First-principles data

PET-MAD-S 1.6 (machine-learned potential) run on LuH3O3 in P63, +3% biaxial strain in the (11-20) plane, other dimensions held finished: energy relative to the unstrained cell = 9.883 meV/atom, mean in-plane stress, positive in tension = 6.015 GPa
rVV10 run on trigonal Ge2SbAlTe5 in #156 finished: density = 5.662 g/cm³, mean distance to the nearest neighbour = 2.913 Å, lattice constant a = 4.225 Å, lattice constant c = 35.37 Å, mean distance from the Al site to its 3 nearest neighbours = 2.783 Å
MS2 run on Ag3Pt in Pm-3m, +2.25% biaxial strain in the (001) plane, other dimensions held finished: density of states within about 0.2 eV of the Fermi level = 0.290 states/eV per atom, mean Fermi velocity = 8.442 10⁵ m/s
LDA (VWN) run on hexagonal MoN (molybdenum mononitride) in #194, +2% biaxial strain in the (0001) plane, other dimensions held finished: theoretical band gap = 0.00 eV; vs expt.: unstrained MoN (P63mc): band gap 0 eV (a metal, no gap)
PBE+U run on hexagonal europium nickel arsenide EuNi9As5 in #194 finished: lattice constant a = 6.744 Å, lattice constant c = 11.17 Å
DFT (r2SCAN) run on WRu2IrO8 in Imm2, at 10 GPa finished: volume = 10.4 Å³/atom
DFT (PBEsol) run on monoclinic GaIn3Te2Se2 in #5, +1.5% biaxial strain in the (010) plane finished: volume = 28.3 Å³/atom
DFT (PBE) run on monoclinic scandium aluminum nitride ScAlN2 in #12 finished: mean electron mass = 0.35 m_e
PW91 run on tetragonal barium hafnium tantalum oxide Ba2HfTaO6 in #123 finished: density of states within about 0.2 eV of the Fermi level = 0.201 states/eV per atom
DFT (PBE) run on L21 GaMnCo2, -1.5% uniaxial strain along [110] finished: net moment = 1.03 μB/atom; vs expt.: unstrained GaMnCo2 (Fm-3m): saturation moment per atom 1.035 μB (5 K, magnetometry)
SevenNet-l3i5+D3(BJ) (machine-learned potential) run on tetragonal lanthanum lutetium niobium oxide LaLuNb2O8 in #82 finished: lowest optical phonon at the zone centre (negative if imaginary) = 92.29 cm⁻¹
DFT-LDA run on monoclinic Pt4GeSi3 in #6 finished: volume = 15.1 Å³/atom
PET-OMat-S (machine-learned potential) run on tetragonal aluminum gallium selenide Al3GaSe4 in #97, at 3 GPa finished: volume = 21.9 Å³/atom
MACE-MPA-0 (machine-learned potential) run on tetragonal sodium germanide NaGe5 in #113, -1% uniaxial strain along [110] finished: energy relative to the unstrained cell = 0.599 meV/atom, uniaxial stress, positive in tension = -0.884 GPa
DFT (PBEsol) run on monoclinic NiPt3Ge2Si2 in #6, +2.4% uniaxial strain along [001], other dimensions held finished: density of states within about 0.4 eV of the Fermi level = 0.309 states/eV per atom, energy relative to the unstrained cell = 5.987 meV/atom, uniaxial stress, positive in tension = 5.198 GPa
EAM (force field) run on hexagonal close-packed elemental ruthenium, +1% biaxial strain in the (0001) plane, other dimensions held finished: lowest optical phonon at the zone centre (negative if imaginary) = 176.6 cm⁻¹
PET-OMat-S (machine-learned potential) run on tetrataenite (NiFe) finished: energy relative to the CsCl type structure = -143.9 meV/atom
DFT-LDA run on hexagonal WSeS (tungsten sulfide selenide) in #187, -2.4% biaxial strain in the (0001) plane finished: theoretical band gap = 0.57 eV; vs expt.: WSeS (P3m1): optical gap 1.9 eV (film, 1 layer, 0 K, photoluminescence)
DFT (PBE) run on hexagonal Ni2Ge (dinickel germanide) in #194 finished: volume = 11.9 Å³/atom
mBJ run on YAlGa2N4 in I-4, -1.6% uniaxial strain along [001] finished: hole mass (harmonic mean over directions) = 1.905 m_e
MACE-MPA-0 (machine-learned potential) run on tetragonal scandium indium gallium nitride Sc2InGaN4 in #139, -1.5% biaxial strain in the (001) plane finished: energy relative to the unstrained cell = 5.816 meV/atom, mean in-plane stress, positive in tension = -5.596 GPa
DFT (PBEsol) run on tetragonal intermetallic Cd2PtZn in #123, -1.2% biaxial strain in the (001) plane finished: density of states within about 0.2 eV of the Fermi level = 0.343 states/eV per atom, mean Fermi velocity = 9.666 10⁵ m/s, mean in-plane stress, positive in tension = -1.449 GPa
DFT (r2SCAN) run on orthorhombic PtSi (platinum monosilicide) in #62, at 12 GPa finished: volume = 14.3 Å³/atom; vs expt.: PtSi (Pnma) at ambient pressure: volume 14.79 Å³/atom (diffraction)
DFT-LDA run on trigonal scandium indium telluride ScInTe3 in #156 (remark: doubtful: the gap is so narrow that the bands may be inverted) finished: hole mass (harmonic mean over directions) = 0.603 m_e